Simulation summary

With hybrid DFT (HSE06), we obtain for Rb2PdHg2Cl8 (C2/m) a computed VBM–CBM gap of 3.37 eV.

Calculations on YRuRh2C (P4/mmm) with DFT (LDA) yield a computed VBM–CBM gap of 0.00 eV.

With HISS, we obtain for CdZn6S7 (R3m) a computed VBM–CBM gap of 3.32 eV.

When TiS2 (C2/m) is measured, the volume is 39.12 Å³/atom (diffraction). Calculations on cubic TiS2 with MS0 yield a V/N of 20.2 Å³/atom.

With TASK, we obtain for CsGaPH (P3m1) an electron effective mass of 0.18 mₑ.

Calculations on Be3HgS3Se (R3m) with DFT (r2SCAN) yield a mass density of 4.774 g/cm3, a mean distance to the closest neighbouring atom of 2.174 angstrom, a cell parameter a of 3.611 angstrom, a lattice parameter c of 37.21 angstrom and an average nearest-neighbor distance at the 4-coordinate Hg site of 2.571 angstrom.

Calculations on V6CuNi (Pm-3) with DFT-PBEsol (remark: doubtful) yield a λ of 1.544 and an electron MFP at 300 K of 0.826 nm.

Calculations on HfNi5Al4 (P4/mmm) with DFT (LDA) yield a density of electronic states g(E) within roughly 0.2 eV on either side of the Fermi level of 0.592 states/eV per atom.

Calculations on HfVW2 (Cmmm) with DFT-PBEsol yield a computed VBM–CBM gap of 0.00 eV.

Calculations on CuAl5 (P-3m1) with hybrid DFT (HSE06) yield a ΔHf of -0.04 eV/atom.

With DFT-PBEsol, we obtain for Cd3Ag3Al2 (P-62m) a ΔHf of 0.06 eV/atom.

Calculations on PbVAsO6 (P312) with DFT (r2SCAN) (remark: doubtful) yield an electron effective mass of 1.39 mₑ.